DFT results

With MACE-MPA-0 (machine-learned potential), we obtain for corundum-type indium sulphide a minimum optical phonon frequency ω_min at the Γ point (imaginary modes negative) of 57.43 cm⁻¹. Calculations on zinc blende indium(III) nitride (+1% axial strain in the [111] direction) with GFN1-xTB (tight binding) yield a minimum optical phonon frequency ω_min at the Γ point (imaginary modes negative) of 421.6 cm⁻¹. With PBE+D3(BJ), we obtain for BiO3Y (Pmm2, #25) a minimum optical phonon frequency ω_min at the Γ point (imaginary modes negative) of -89.97 cm⁻¹. With DFT-PBEsol, we obtain for lutetium tantalate (P-4m2, #115) a minimum optical phonon frequency ω_min at the Γ point (imaginary modes negative) of -144.8 cm⁻¹, a one-third of the trace of the high-frequency dielectric tensor of 5.832, a directionally averaged long-wavelength refractive index of 2.415 and a birefringence Δn (ne − no) of -0.279. When LuTaO4 (M'-type fergusonite, P2/a, P2/c) is measured, the electronic permittivity is 4.18 (ceramic, 300 K, infrared reflectivity fit). With SevenNet-0 (machine-learned potential), we obtain for CuSnO3 (R-3) a minimum optical phonon frequency ω_min at the Γ point (imaginary modes negative) of 76.11 cm⁻¹. Calculations on CsCu3S2 (P-3m1, #164) (-1.5% axial strain in the [1-100] direction) with DFT-PBE yield a minimum optical phonon frequency ω_min at the Γ point (imaginary modes negative) of 51.44 cm⁻¹, a one-third of the trace of the high-frequency dielectric tensor of 4.752 and a directionally averaged long-wavelength refractive index of 2.180. With DFT-PBEsol, we obtain for ZrO2 (P42/nmc) (+3% uniaxial strain along [001], other dimensions held) a minimum optical phonon frequency ω_min at the Γ point (imaginary modes negative) of 84.69 cm⁻¹. Calculations on Al4AsP2Sb (Pmm2, #25) (external pressure of 1.5 GPa) with DFT-PBE yield a minimum optical phonon frequency ω_min at the Γ point (imaginary modes negative) of 69.40 cm⁻¹. Calculations on Ca2O6TeTi (C2/m, #12) with SevenNet-l3i5 (machine-learned potential) yield a minimum optical phonon frequency ω_min at the Γ point (imaginary modes negative) of -331.0 cm⁻¹. Calculations on BaBi4Mg4Sr (P-3m1, #164) with PET-MAD-S 1.6 (machine-learned potential) yield a minimum optical phonon frequency ω_min at the Γ point (imaginary modes negative) of 35.50 cm⁻¹. Calculations on Au3Sn (I4/mmm, #139) with DFT-r2SCAN yield a minimum optical phonon frequency ω_min at the Γ point (imaginary modes negative) of 62.95 cm⁻¹. Calculations on Co2SSe (P-6m2, #187) with DFT-PBE yield a minimum optical phonon frequency ω_min at the Γ point (imaginary modes negative) of 82.21 cm⁻¹. Calculations on Li2Ti (P6_3/mmc, #194) with SevenNet-0 (machine-learned potential) yield a minimum optical phonon frequency ω_min at the Γ point (imaginary modes negative) of 118.7 cm⁻¹. With PET-OMat-S (machine-learned potential), we obtain for AsGa2In3N4 (Imm2, #44) a minimum optical phonon frequency ω_min at the Γ point (imaginary modes negative) of 16.10 cm⁻¹. With DFT-PBEsol, we obtain for MgCdF4 (Cmmm) (+3% biaxial strain in the (010) plane) (remark: doubtful) a minimum optical phonon frequency ω_min at the Γ point (imaginary modes negative) of 78.92 cm⁻¹. With PET-OMAD-S (machine-learned potential), we obtain for Cu2MgSe4Sn (C2/m, #12) (remark: doubtful: it relaxed to a cell whose proportions differ from the given one's by over 8%) a minimum optical phonon frequency ω_min at the Γ point (imaginary modes negative) of 63.51 cm⁻¹.